Computed values

YInN2 (R-3m) | DFT (PBE) | cell volume per atom 13.8 Å³/atom
WMoP2I2 (Pmc2_1), pressurized to 4 GPa | r2SCAN+rVV10 | calculated bandgap energy 0.00 eV
Au2NiSn (F-43m) | DFT (r2SCAN) | cell volume per atom 16.8 Å³/atom
K2Au3 (Immm), +1.2% biaxial strain in the (001) plane | DFT (r2SCAN) | cell parameter a 4.963 Å | b lattice parameter 5.565 Å | c-axis lattice parameter 9.952 Å | volumetric mass density 8.085 g cm⁻³ | avg. NN distance rNN 3.010 Å | d_min(K–first shell) 3.355 Å [expt.: K2Au3 (Immm): a = 4.875, b = 5.545, c = 10.004 Å (diffraction, on the paper's own axes)]
In2GaAlP4 (P1), P1 ordering, 50% unlike pairs | DFT (PBEsol) | cell volume per atom 22.7 Å³/atom
In2SeS (Pm), biaxially strained by -1.2% in the (001) plane | DFT (LDA) | orientationally averaged effective hole mass (harmonic average) 0.159 m_0
ReRu9 (P-6m2) | DFT (LDA) | cell volume per atom 13.1 Å³/atom
half-Heusler MgCuSb (F-43m), -1.5% biaxial strain in the (001) plane | PET-MAD-S 1.6 (machine-learned potential) | energy relative to the unstrained structure 3.474 meV/atom | mean in-plane normal stress in the tension-positive convention -1.932 GPa
TaP (I41md), -2.4% uniaxial strain along [100], other dimensions held | DFT (PBEsol) (remark: without LO-TO splitting) | highest Γ-point phonon frequency 420 cm⁻¹ [expt.: unstrained TaP (I41md): highest zone-centre phonon = 411 cm⁻¹ (single crystal, Raman at room temperature)]
In5P2As2Sb (Imm2) | HSE06+D3(BJ) | calculated bandgap energy 0.55 eV
CsAu (Pm-3m), -1.5% uniaxial deformation along [111] | DFT (PBEsol) | effective mass of electrons 0.19 m_0
α-BeCl2, biaxially strained by +3.6% in the (001) plane | r2SCAN+D3(BJ) | longest Cl–neighbour distance in the first coordination sphere 2.027 Å | εzz (z normal to the (001) plane) -0.297 %
LaRuFe2O6 (R3) | DFT (r2SCAN) (remark: doubtful: it includes the strain energy of another functional's geometry) | ΔEf -1.96 eV atom⁻¹
Li2TaAsO6 (R-3) | MACE-MPA-0+D3(BJ) (machine-learned potential) | c44 134.2 GPa
FePt3 (P4/mmm) | CHGNet 0.3.0 (machine-learned potential) | cell volume per atom 14.7 Å³/atom [expt.: FePt3 (Pm-3m): volume = 14.42 Å³/atom (diffraction)]
body-centered cubic Ru | DFT (LDA) | calculated bandgap energy 0.00 eV [expt.: Ru (hexagonal, P63/mmc): band gap = 0 eV (a metal, no gap)]